{"compound": "Ta2In3", "space_group": "No. 83", "method": "PET-OMat-S (machine-learned potential)", "shear modulus (Hill average) [GPa]": 34.62, "Young's modulus (Hill average) [GPa]": 93.51, "elastic constant C11 [GPa]": 153.0, "elastic constant C12 [GPa]": 97.56, "elastic constant C13 [GPa]": 68.34, "elastic constant C33 [GPa]": 165.7}
{"compound": "Hf2ZrWSi4", "space_group": "No. 25", "method": "PET-MAD-S 1.6 (machine-learned potential)", "remark": "without LO-TO splitting", "highest zone-center phonon frequency [cm⁻¹]": 384}
{"compound": "ordered Hf0.25Zr0.75C", "space_group": "No. 221", "method": "DFT-PBEsol", "bulk modulus [GPa]": 241}
{"compound": "Cd2Zn3S4Se", "space_group": "No. 160", "system": "at 1 GPa", "method": "WC", "volume [Å³ per atom]": 22}
{"compound": "RbNaS", "space_group": "P4/nmm", "method": "DFT-PBEsol", "hole mass (harmonic mean over directions) [m_e]": 1.294}
{"compound": "rock-salt InN", "space_group": "Fm-3m", "method": "DFT (r2SCAN)", "volume [Å³ per atom]": 13, "observed": "InN (P63mc): volume = 15.39 Å³/atom (diffraction)"}
{"compound": "Pb2TiSnO6", "space_group": "No. 99", "method": "HSEsol", "computed smallest direct gap [eV]": 3.407}
{"compound": "ScBiO3", "space_group": "No. 161", "method": "DFT (r2SCAN)", "remark": "doubtful: it includes the strain energy of another functional's geometry", "formation energy [eV per atom]": -2.6}
{"compound": "spinel ZnGa2O4", "system": "+3% uniaxial strain along [111], other dimensions held", "method": "HSE06@PBE", "computed band gap [eV]": 4.0}
{"compound": "t-ZrO2", "method": "DFT (LDA)", "remark": "doubtful", "hole mass (harmonic mean over directions) [m_e]": 1.589}
{"compound": "Ti2IrPdSi4", "space_group": "No. 6", "system": "+0.75% uniaxial strain along [010]", "method": "DFT (r2SCAN)", "density of states within about 0.2 eV of the Fermi level [states/eV per atom]": 0.478, "energy relative to the unstrained cell [meV/atom]": 0.255, "uniaxial stress, positive in tension [GPa]": 0.857}
{"compound": "InGaNAs", "space_group": "R3m", "system": "+2% biaxial strain in the (11-20) plane, other dimensions held", "method": "DFT-PBEsol", "density of states within about 0.2 eV of the Fermi level [states/eV per atom]": 0.328, "mean in-plane stress, positive in tension [GPa]": 3.368}
{"compound": "IrSi", "space_group": "No. 221", "method": "SevenNet-0 (machine-learned potential)", "remark": "doubtful: the cell is unstable against strain in DFT", "shear modulus (Hill average) [GPa]": 30.21, "Young's modulus (Hill average) [GPa]": 87.62, "elastic constant C11 [GPa]": 324.5, "elastic constant C12 [GPa]": 275.8, "elastic constant C44 [GPa]": 34.87, "Poisson's ratio (Hill average)": 0.450}
{"compound": "Ag3BS3", "space_group": "R-3c", "method": "BLYP", "remark": "doubtful: it includes the strain energy of another functional's geometry", "formation energy [eV per atom]": -0.2}
{"compound": "Hf2ZrNbN4", "space_group": "Cmmm", "system": "-3% uniaxial strain along [001]", "method": "DFT (r2SCAN)", "volume [Å³ per atom]": 11}
{"compound": "YAlN2", "space_group": "No. 166", "method": "DFT-PBEsol", "shear modulus (Hill average) [GPa]": 108.6, "Young's modulus (Hill average) [GPa]": 275.1, "elastic constant C11 [GPa]": 339.3, "elastic constant C12 [GPa]": 138.5, "elastic constant C13 [GPa]": 94.65}
{"compound": "In2Bi", "space_group": "No. 191", "method": "WC+SOC", "mean Fermi velocity [10⁵ m/s]": 8.462}
{"compound": "CoNi4Si10", "space_group": "No. 166", "method": "BLYP", "density of states within about 0.4 eV of the Fermi level [states/eV per atom]": 0.217}
{"compound": "Nb", "system": "-1% biaxial strain in the (001) plane", "method": "DFT-PBE", "volume [Å³ per atom]": 18, "observed": "unstrained Nb (Im-3m): volume = 17.98 Å³/atom (diffraction)"}
{"compound": "AgLi2CuS2", "space_group": "No. 187", "method": "SevenNet-0 (machine-learned potential)", "remark": "without LO-TO splitting", "highest zone-center phonon frequency [cm⁻¹]": 303}
{"compound": "WCrP4", "space_group": "No. 8", "method": "MACE-MPA-0 (machine-learned potential)", "formation energy [eV per atom]": -0.4}
{"compound": "Ir2NiGe2Si", "space_group": "No. 156", "method": "MACE-MPA-0 (machine-learned potential)", "formation energy [eV per atom]": -0.1}
{"compound": "HfSnS4", "space_group": "No. 164", "method": "PBE+D3(BJ)", "mean electron effective mass [electron masses]": 0.45}
{"compound": "alpha-B", "system": "-1.5% uniaxial strain along [1-100]", "method": "DFT-PBEsol", "computed smallest direct gap [eV]": 1.570, "observed": "B (amorphous): smallest direct gap = 2.08 eV (298 K, onset of direct absorption, tentative assignment, 0.37 um film, optical absorption)"}
{"compound": "TaW3S2Se6", "space_group": "No. 6", "system": "+0.75% uniaxial strain along [001]", "method": "DFT (r2SCAN)", "density of states within about 0.4 eV of the Fermi level [states/eV per atom]": 0.236}
{"compound": "tetragonal spinel LiZnNbO4", "method": "GLLB-SC", "hole mass (harmonic mean over directions) [m_e]": 2.686}
{"compound": "ordered Hf0.5Zr0.5N", "space_group": "No. 187", "system": "+1.2% uniaxial strain along [0001]", "method": "DFT-PBE", "lattice constant a [Å]": 3.165, "lattice constant c [Å]": 5.536, "density [g/cm³]": 10.30, "mean distance to the nearest neighbour [Å]": 2.285, "shortest distance from N to its first shell of neighbours [Å]": 2.278, "longest distance from N to its first shell of neighbours [Å]": 2.306}
{"compound": "WTiMo2Te8", "space_group": "No. 25", "system": "-1.5% uniaxial strain along [100]", "method": "DFT (r2SCAN)", "density of states within about 0.4 eV of the Fermi level [states/eV per atom]": 0.398}
{"compound": "Ba2ZnH6", "space_group": "No. 139", "system": "on the lattice of Pb2ZnH6", "method": "WC", "computed band gap [eV]": 0.4}
{"compound": "Rb2KMn2O4", "space_group": "No. 63", "method": "DFT (r2SCAN)", "largest spin moment on one atom [μB]": 3.470}
{"compound": "MoReS4", "system": "2D sheet", "method": "DFT-PBEsol", "work function [eV]": 4.5}
{"compound": "21R-SiC", "space_group": "R3m", "system": "+3% uniaxial strain along [0001]", "method": "DFT-PBEsol", "volume [Å³ per atom]": 11, "observed": "unstrained SiC (P3m1): volume = 10.34 Å³/atom (diffraction)"}